According to HSE12s, orthorhombic SrCd2O3 (Cmmm) (lattice parameters set to SrCu2O3 values) (remark: doubtful) has a calculated Eg of 0.68 eV.
According to HSE06, AgCoZnGa (F-43m) has a calculated Eg of 0.00 eV.
At the r2SCAN level, trigonal TaNbSi3C5 (P3m1) (under 6 GPa) shows a calculated Eg of 0.00 eV.
At the LC-ωPBE level, tetragonal Al2CO (P-4m2) shows a calculated Eg of 7.02 eV.
Measurements on unstrained ZnMoO4 (P2/c) find a band gap of 3.17 eV (powder, diffuse reflectance). According to PBEsol, monoclinic ZnMoO4 (P2_1/c) (biaxially strained by -0.5% in the (001) plane) has a calculated Eg of 4.22 eV.
At the HSE06 level, tetragonal Ir2RhPt (I-4m2) shows a calculated Eg of 0.00 eV.
At the mBEEF level, tetragonal Sc2Au2SnGe (P-4m2) shows a calculated Eg of 0.31 eV.
According to vdW-DF3-opt1, monoclinic KAlTe2 (C2) (lattice parameters set to KAlSe2 values) has a calculated Eg of 1.70 eV.
According to r2SCAN, hexagonal Cs2AgAuTe2 (P-6m2) (+0.5% [0001] uniaxial strain) has a calculated Eg of 0.00 eV.
At the HSE06 level, trigonal Cs2LiRhF6 (P-3m1) shows a calculated Eg of 4.77 eV.
At the HSE06 level, rhombohedral Cs2SnHgBr6 (R-3) (biaxially strained by +3.6% in the (0001) plane) shows a calculated Eg of 0.95 eV.
At the HSE06 level, trigonal CsPbIrH6 (P3m1) shows a calculated Eg of 2.93 eV.
At the GW (G0W0@PBEsol) level, trigonal MoPt2Au2 (P-3m1) shows a calculated Eg of 0.00 eV.
In experiments on unstrained LaPtSi (tI12, I41md), the band gap is 0 eV (a metal, no gap). According to HSE12, tetragonal LaPtSi (I4_1md) (biaxially strained by -1.5% in the (001) plane) has a calculated Eg of 0.00 eV.
At the rev-vdW-DF2 level, orthorhombic Mo5RuPtAl (Pmm2) shows a calculated Eg of 0.00 eV.
According to mBJ, Ag2HgGeS2Te2 (C2) (-4.5% uniaxial strain along [010], other dimensions held) has a calculated Eg of 0.84 eV.
According to evGW0@r2SCAN, tetragonal LiNaAg2I4 (I-42m) has a calculated Eg of 4.37 eV.
According to HSEsol, rhombohedral MgZn4S3Te2 (R3m) has a calculated Eg of 1.18 eV.
At the LDA level, tetragonal NaCd2InSe4 (I-42m) shows a calculated Eg of 0.86 eV.
At the vdW-DF-cx level, trigonal Ti3V3C4Si2 (P3m1) (lattice parameters set to Ti3Ta3C4Si2 values) shows a calculated Eg of 0.00 eV.
At the HSE06 level, monoclinic Ag2ZnSiSTe3 (Cm) shows a calculated Eg of 0.97 eV.
According to PBE0-1/3, orthorhombic Cs2InAs (Amm2) has a calculated Eg of 1.68 eV.
At the HSE06 level, Sn3GeSe4 (Pm) (-1.5% uniaxial strain along [010]) shows a calculated Eg of 0.84 eV.
According to r2SCAN+rVV10, W2HfMoS8 (P3m1) has a calculated Eg of 0.00 eV.
According to HSE06, cubic BaY2O4 (Fd-3m) has a calculated Eg of 4.84 eV.
At the HSE06 level, orthorhombic Ta3NbCo2 (Fmm2) shows a calculated Eg of 0.00 eV.
According to PBEsol+DMFT, tetragonal Sc6Co3IrSn2 (I4mm) has a calculated Eg of 0.00 eV.
According to HSE06, Fe4CoNiB4 (C2/m) has a calculated Eg of 0.00 eV.
According to r2SCAN, trigonal GaAl2P3 (P31m) has a calculated Eg of 2.00 eV.
At the vdW-DF-C09 level, PbWS4 (P1) shows a calculated Eg of 0.00 eV.
At the BLYP level, tetragonal AgPN2 (I-42d) shows a calculated Eg of 1.84 eV.
According to DD-r2SCANH, Zn2Cd2SeS3 (P1) has a calculated Eg of 2.61 eV.